Computed values

According to rev-vdW-DF2, Bi2Te3-type indium sesquitelluride has a theoretical density of 6.61 g cm⁻³, a decomposition energy (negative if stable) of 24 meV per atom and a density of states at the Fermi level of 0.25 per eV per atom. When In2Te3 (F-43m) is measured, the density is 5.8 g/cm³. At the r2SCAN+rVV10 level, selenium(VI) oxide [Ama2, #40] shows a formation enthalpy of -0.39 eV per atom. As measured, SeO3 (P-421c) has a formation enthalpy of -39.9 kcal/mol, or -0.433 eV/atom (298 K). At the DFT (r2SCAN) level, the (110) surface of Co8 Fe1 [I4/mmm, #139] shows a work function of 4.85 eV. At the r2SCAN+rVV10 level, Mo2SeS3 [P3m1] shows a shear modulus of 39 GPa and a Young's modulus of 94 GPa. At the DFT (r2SCAN) level, Co2 K1 Se2 [I4/mmm, #139] (no spin) shows a theoretical density of 5.49 g cm⁻³, a cohesive energy of the solid of 3.50 eV per atom and a density of states at the Fermi level of 0.65 per eV per atom. According to DFT (r2SCAN), L12 Cu3Au has a formation enthalpy of -0.04 eV per atom. Measurements on it find a formation enthalpy of -29 kJ/mol (320 K). At the DFT (r2SCAN) level, the (10-10) surface of Al5 Mn2 [P63/mmc, #194] shows a surface formation energy of 1.60 J/m2. At the AFQMC on cohesion (against r2SCAN) level, Al1 S1 Si1 [Cmcm, #63] shows a ΔE_coh (AFQMC − DFT) of 0.07 eV per atom.